Calculated properties

Within CHGNet 0.3.0 (machine-learned potential), Na₂Zn₂O₃ (sodium zinc oxide) (P2₁/c, monoclinic) is found to have an average volume per atom of 13.4 Å3/atom. Measurements on Na2Zn2O3 (P21/c) find a volume of 12.91 Å³/atom (diffraction).
NaMgVO4 (Cmcm) was studied in PET-OMat-S (machine-learned potential), where its average volume per atom equals 12.4 Å3/atom.
Within HSE06@PBE, ordered ZnS₀.₅Se₀.₅ (P6₃mc, hexagonal) is found to have a calculated lowest direct bandgap of 2.375 eV.
Within r2SCAN+D3(BJ)-ATM+SOC, CuAlCl₄ (copper aluminum chloride) (P2/m, monoclinic) (remark: doubtful: it includes the strain energy of another functional's geometry) is found to have a formation energy of -1.34 eV atom⁻¹.
cubic BaVO₃ was studied in PBE+U, where its electronic density of states near the Fermi level (within about 0.2 eV) equals 0.323 states/eV per atom, its spin polarisation of the electronic states near the Fermi level equals 100 % and its largest local spin magnetic moment μ_spin equals 1.188 μ_B.
Within MACE-MPA-0 (machine-learned potential), Mn₂ZnTe₃ (manganese zinc telluride) (P3̄m1, trigonal) (uniaxial [0001] strain of -0.5%) is found to have a ΔE vs. the undeformed cell of 0.104 meV/atom and a uniaxial stress (tension positive) of -0.274 GPa.
Within PBE, Cu (Fm3̄m, cubic) is found to have an average volume per atom of 11.8 Å3/atom. Measurements on it find a volume of 11.81 Å³/atom (diffraction).
zincblende CdTe (uniaxial [001] strain of +0.5%) was studied in HSE06, where its calculated VBM–CBM gap equals 1.16 eV. When unstrained CdTe (F-43m) is measured, the band gap is 1.45 eV (298 K).